Simulation summary

Cs4AuHCl2 in P2/m, no. 10 (+1% axial strain in the [010] direction) was studied in HSE06, where its lattice constant a equals 8.618 Å, its lattice constant b equals 5.018 Å, its lattice constant c equals 8.611 Å, its density equals 3.788 g/cm³, its mean distance to the nearest neighbour equals 3.481 Å and its shortest distance from Au to its first shell of neighbours equals 3.579 Å.
Within r²SCAN, LaCo3Cu2 in P6/mmm is found to have a lattice constant a of 4.980 Å, a lattice constant c of 4.176 Å, a density of 8.199 g/cm³, a mean distance to the nearest neighbour of 2.569 Å and a mean distance from Co to its 8 nearest neighbours of 2.512 Å.
Zr4AuIn3 in P4/mmm, no. 123 was studied in r²SCAN, where its lattice constant a equals 3.141 Å, its lattice constant c equals 17.27 Å, its density equals 8.832 g/cm³ and its mean distance to the nearest neighbour equals 3.077 Å.
Within r²SCAN, RuCu2Al in F-43m, no. 216 is found to have a lattice constant a of 5.856 Å, a density of 8.439 g/cm³ and a mean distance to the nearest neighbour of 2.536 Å.
ordered Ta0.5Nb1.5Se in P4mm, no. 99 (biaxial ε∥ = -3%, (001) plane) was studied in r2SCAN+D3(BJ), where its lattice constant a equals 3.277 Å, its lattice constant c equals 10.11 Å, its density equals 9.445 g/cm³, its mean distance to the nearest neighbour equals 2.679 Å, its shortest distance from Se to its first shell of neighbours equals 2.619 Å and its longest distance from Se to its first shell of neighbours equals 2.914 Å.
Within GGA-PBEsol, Mg4ZnCdO6 in C2/m is found to have a lattice constant a of 15.88 Å, a lattice constant b of 3.042 Å, a lattice constant c of 5.288 Å, a density of 5.109 g/cm³, a mean distance to the nearest neighbour of 2.114 Å and a β of the conventional cell of 109.3 °.
Within r²SCAN, CdAlAsSe in R3m, no. 160 (biaxial ε∥ = -1%, (0001) plane) is found to have a lattice constant a of 4.079 Å, a lattice constant c of 20.87 Å, a density of 4.859 g/cm³, a mean distance to the nearest neighbour of 2.475 Å, a shortest distance from Se to its first shell of neighbours of 2.417 Å and a longest distance from Se to its first shell of neighbours of 2.643 Å.
Within r²SCAN, MgBeSn2P2As2 in P1, no. 1 is found to have a lattice constant a of 5.708 Å, a lattice constant b of 5.713 Å, a lattice constant c of 7.021 Å, a density of 4.257 g/cm³, a mean distance to the nearest neighbour of 2.352 Å and a mean distance from Sn to its 4 nearest neighbours of 2.578 Å.
Within r²SCAN, half-Heusler YPdSb in F-43m, no. 216 is found to have a lattice constant a of 6.577 Å, a density of 7.403 g/cm³ and a mean distance to the nearest neighbour of 2.848 Å. Experimentally, YPdSb (F-43m) has a = 6.497 Å (MgAgAs type (half-Heusler)).
Within r²SCAN, Cs2H2FCl3 in Fmm2, no. 42 (-1.2% axial strain in the [100] direction) is found to have a lattice constant a of 8.646 Å, a lattice constant b of 10.02 Å, a lattice constant c of 10.34 Å, a density of 2.915 g/cm³, a mean distance to the nearest neighbour of 1.930 Å and a shortest distance from Cs to its first shell of neighbours of 3.480 Å.
Ta2WSiC4 in P3m1 (-0.8% biaxial strain in the (0001) plane) was studied in r²SCAN, where its lattice constant a equals 3.225 Å, its lattice constant c equals 11.30 Å, its density equals 10.15 g/cm³, its mean distance to the nearest neighbour equals 1.973 Å, its shortest distance from C to its first shell of neighbours equals 1.903 Å and its longest distance from C to its first shell of neighbours equals 2.163 Å.
aluminum tetraoxycarbide in Cmc2_1, no. 36 was studied in r²SCAN, where its lattice constant a equals 5.738 Å, its lattice constant b equals 8.538 Å, its lattice constant c equals 9.095 Å, its density equals 2.742 g/cm³, its mean distance to the nearest neighbour equals 1.799 Å and its mean distance from Al to its 4 nearest neighbours equals 1.837 Å. Experimentally, it has a = 5.76, b = 8.537, c = 9.121 Å (diffraction, on the paper's own axes).